## Sc3In3AlN7 [Cm], neutral Sc vacancy (site 2 of 3), 28-atom cell
r²SCAN results
remark: doubtful: the moment doesn't fit the electron count, so bands are partly filled on this k-mesh
net magnetic moment of the simulation cell (spin only): 1.496 Bohr magnetons
highest spin moment of any atom: 0.425 Bohr magnetons

## Pt3Se2Te4 [Cm], Bi substituting for Te (site 1 of 4), 4.17% Bi
GGA-PBEsol results
electronic density of states near the Fermi level (within about 0.4 eV): 0.345 states/eV per atom

## ordered Sn₁.₅Ge₀.₅SiN₄ [Pm]
GGA-PBE results
a: 8.334 Å
lattice parameter b: 3.207 Å
cell length c: 8.391 Å
calculated density: 5.053 g cm⁻³
average nearest-neighbour interatomic distance: 1.853 Å
cell angle beta (conventional cell): 119.0 deg

## TiBiRu2O6 [R3]
MACE-MPA-0 (machine-learned potential) results
Debye temperature (elastic): 251.1 K

## orthorhombic tridymite (SiO₂) [C222₁]
GGA-PBE results
a: 5.033 Å
lattice parameter b: 8.902 Å
cell length c: 8.379 Å
calculated density: 2.126 g cm⁻³
average nearest-neighbour interatomic distance: 1.621 Å
min. internuclear distance: 1.616 Å
experiment: a = 5.034, b = 8.755, c = 8.212 Å (diffraction, on the paper's own axes), density 2.26 g/cm³ (α-tridymite, natural mineral)

## ordered Ga₀.₅Al₀.₅P₀.₅Sb₀.₅ [P3m1], (11-20)-oriented surface, film thickness 4.1 Å
revPBE results
remark: doubtful: it includes the strain energy of another functional's geometry
surface energy σ: 0.3 J/m2

## Ag₂CuSn [P2₁/m]
RPBE results
remark: doubtful: it includes the strain energy of another functional's geometry
formation enthalpy: 0.1 eV atom⁻¹

## NbP [I4₁md], (110)-oriented surface, film thickness 7.1 Å
PW91 results
work function Φ: 4.0 eV

## B33 ZrNi, (001)-oriented surface, film thickness 6.0 Å
GGA-PBEsol results
average nearest-neighbour interatomic distance: 2.546 Å
separation of the film's two opposite outermost atomic planes: 3.818 Å
min. internuclear distance: 2.530 Å

## SbP [Aem2], sheet, 4 layers
LDA results
remark: doubtful
electronic density of states near the Fermi level (within about 0.2 eV): 0.121 states/eV per atom

## Fe₂PCl, nanosheet
LDA results
remark: doubtful
work function Φ: 5.6 eV

## MgCdI4 [P21/m]
PBE+D3 results
electron effective mass m*: 0.30 m_0

## NiAl₂ [Immm], (001)-oriented surface, film thickness 4.0 Å
LDA results
work function Φ: 4.0 eV

## zinc-blende GaAs, (110)-oriented surface, film thickness 8.0 Å
GGA-PBEsol results
average nearest-neighbour interatomic distance: 2.448 Å
separation of the film's two opposite outermost atomic planes: 6.560 Å
min. internuclear distance: 2.435 Å

## MgO [Fm-3m], (001)-oriented surface, film thickness 4.2 Å
HSEsol results
computed electronic band gap: 4.7 eV
experiment: bulk MgO (rock salt, Fm-3m): band gap 7.83 eV

## InBNP [P3m1]
HSEsol results
computed electronic band gap: 0.5 eV

## TlSe-type InTe
LDA results
remark: doubtful: it includes the strain energy of another functional's geometry
formation enthalpy: -0.2 eV atom⁻¹
experiment: formation enthalpy -17.2 kcal/mol (298 K)

## ZrMoN2 [P-6m2]
GGA-PBEsol results
a: 2.940 Å
cell length c: 5.826 Å

## GaPO₄ [I-4], (100)-oriented surface, film thickness 4.9 Å
WC results
ionization energy: 8.2 eV

## ordered Sn₀.₃₇₅Si₀.₆₂₅ [P-43m]
r²SCAN results
harmonic mean of the directional hole effective masses: 0.160 m_0
G_VRH: 46.67 GPa
Young's modulus (Voigt–Reuss–Hill average): 114.6 GPa
highest Γ-point phonon frequency of the simulation cell: 427.5 cm⁻¹
ΔH_mix from the Fd-3m end members Si and Sn: 145.9 meV atom⁻¹

## zircon-type HfSiO₄
HSE06@PBE results
computed largest eigenvalue gap in the neighborhood of the Fermi level: 7.259 eV
computed energy gap between occupied and unoccupied states: 7.259 eV
experiment: HfSiO4 (amorphous): band gap 6.0 eV

## VRh2Sn [I4/mmm], (100) surface, 4.0 Å film
r²SCAN results
remark: doubtful
work function Φ: 4.6 eV

## ZnSnSbP [Cc]
GGA-PBEsol results
ZnSnSb₂–ZnSnP₂ mixing energy (I-42d endmembers as reference): 20.78 meV atom⁻¹

## In2AlP2As [Cm], (010) surface, 4.1 Å film
r²SCAN results
ionization energy: 5.7 eV